DFT results

| compound | space group | case | theory | remark | result | experiment |
|---|---|---|---|---|---|---|
| CS2 | P42/mnm | - | HSE06 | doubtful | hole conductivity effective mass (directional harmonic mean) 1.130 m₀ | - |
| B-Ta2O5 | - | +0.5% biaxial strain parallel to (001) | MACE-MPA-0+D3(BJ) (machine-learned potential) | - | strain energy per atom 0.502 meV per atom; average in-plane stress (tensile positive) 1.318 GPa | - |
| SrTiH4 | R-3m | at a pressure of 6 GPa | PET-MAD-S 1.6 (machine-learned potential) | without LO-TO splitting | ω_max(Γ) 1496 1/cm | - |
| C16H12N8Te2 | P-1 | - | rVV10 | - | atomic volume 11.2 Å³/atom | - |
| Al4PAsSb2 | Cm | [001] axis strained uniaxially by +1.5% | RS-DDH | - | calculated bandgap energy 1.42 eV | - |
| SnPt2S3Se3 | P3m1 | -1.6% biaxial strain parallel to (0001) | rev-vdW-DF2 | - | calculated lowest direct band-gap energy E_dir 0.935 eV | - |
| RuCoNi2 | Imm2 | - | MVS | - | DOS near EF (about ±0.2 eV) 0.949 states/eV per atom; mean magnitude of the group velocity on the Fermi surface 2.964 10⁵ m/s; spin polarization near EF -54.35 %; maximum local spin moment 1.903 μ_B | - |
| wurtzite GaAs | - | -3% biaxial strain parallel to (11-20) | PBEsol | - | atomic volume 21.8 Å³/atom | unstrained GaAs (F-43m): volume = 22.59 Å³/atom (diffraction) |
| Co2PtSiGe | Amm2 | at 6 GPa | PBEsol+DMFT | - | long-time d-shell moment in the paramagnet (maximum over sites) 0.390 μ_B; largest instantaneous d-shell moment m_inst 1.432 μ_B; quasiparticle mass renormalization 1.661 | - |
| NiAgCu6 | P2/m | at a pressure of 7.5 GPa | HSE06 | - | calculated bandgap energy 0.00 eV | - |
| Ag4Pb | C2/m | - | r2SCAN+SOC | - | E_form 0.08 eV per atom | - |
| Li2CN2 | I4/mmm | +1% biaxial strain parallel to (001) | optB88-vdW | - | atomic volume 12.0 Å³/atom | unstrained Li2CN2 (I4/mmm): volume = 11.78 Å³/atom (diffraction) |
| Pd4AgCuAl2 | R-3m | - | PBEsol | - | calculated bandgap energy 0.00 eV | - |
| Ca2SnO4 | I4/mmm | - | DD-RSH-CAM | - | calculated lowest direct band-gap energy E_dir 6.382 eV | Ca2SnO4 (Pbam): band gap = 5.05 eV |
| C4H8N10S8 | P-1 | - | r2SCAN+D4 | doubtful | hole conductivity effective mass (directional harmonic mean) 2.380 m₀ | - |
| HfCrAl6 | P4/mmm | - | PBEsol | - | atomic volume 15.6 Å³/atom | - |